| crystal | symmetry | case | theory | remark | result | measured |
|---|---|---|---|---|---|---|
| Al7Lu2Mg | P-4m2 | - | HSE06 hybrid DFT | doubtful: it includes the strain energy of another functional's geometry | formation energy from the elements -0.19 eV atom⁻¹ | - |
| CrWB2 | Amm2 | - | HSE06 hybrid DFT | - | formation energy from the elements -0.19 eV atom⁻¹ | - |
| ZnCuHf4N2 | P-6m2 | - | MS-PBEl | - | formation energy from the elements -0.86 eV atom⁻¹ | - |
| AlBAsSb | R3m | at a pressure of 2 GPa | r2SCAN meta-GGA | - | mean atomic volume 18.8 Å³ per atom | - |
| Cs2PbBrCl2I | Imm2 | - | PET-OMAD-S (machine-learned potential) | - | highest Γ-point phonon frequency of the simulation cell 176.2 cm-1 | - |
| stannite InZn2CuS4 | - | +2.4% uniaxial deformation along [110] | r2SCAN meta-GGA | - | minimum optical phonon frequency ω_min at the Γ point (imaginary modes negative) 82.51 cm-1 | - |
| HfS3 | P21/m | +3.6% [100]/[010] shear strain | DFT-LDA | - | calculated Eg^dir 0.780 eV | HfS3 (monoclinic ZrSe3-type, P21/m): smallest direct gap 2.3 eV (nanostructure, UV-vis-NIR absorption) |
| InCd3La6 | Pmm2 | - | DFT (PBEsol) | - | mean atomic volume 30.1 Å³ per atom | - |